First-principles data

With rigid-ion Morse (force field), we obtain for ordered Sn₀.₇₅Ge₀.₂₅O₂ (space group C2/m) an atomic volume of 11 Å³ per atom.
Calculations on CaCu5-type LaCu5 (space group P6/mmm) with MACE-MPA-0 (machine-learned potential) yield an atomic volume of 16 Å³ per atom.
Calculations on HfW₂N₃ (space group P3̄m1) (at 4 GPa) with PBE yield an atomic volume of 11 Å³ per atom.
With rev-vdW-DF2, we obtain for ordered GeS₀.₂₅Se₀.₇₅ (space group Pm) (-0.5% [010] uniaxial strain) an atomic volume of 23 Å³ per atom.
Calculations on Sn₂Si₂Ge₃C (space group Fmm2) with PET-OMat-S (machine-learned potential) yield an atomic volume of 22 Å³ per atom.
Measurements on Zr (P63/mmc) find a volume of 23.28 Å³/atom (diffraction). Calculations on alpha-Zr (space group P6₃/mmc) with r2SCAN yield an atomic volume of 24 Å³ per atom.
With rev-vdW-DF2, we obtain for TaSeTe (space group P-6m2) an atomic volume of 24 Å³ per atom.
Calculations on Zr₄CN₃ (space group Pm3̄m) (-1.2% (001) biaxial strain) with PBEsol yield an atomic volume of 12 Å³ per atom.